| compound | space group | case | expt. | theory | theoretical smallest direct gap [eV] |
|---|---|---|---|---|---|
| Sn2PtS3Se3 | P3m1 | +0.5% uniaxial strain along [1-100] | - | TPSSh | 1.815 |
| ordered Mg0.6Hg0.4S0.2Te0.8 | #160 | under uniaxial strain of +1% in the [1-100] direction | - | SCAN+rVV10 | 0.389 |
| CaInSbSe | #160 | - | - | HSEsol | 1.115 |
| ordered Ti0.5Zr0.5O2 | #12 | under uniaxial strain of -3% in the [001] direction | unstrained Ti0.5Zr0.5O2 (alloy, Pbcn): band gap = 3.65 eV (diffuse reflectance at room temperature) | v2-sregTM | 3.421 |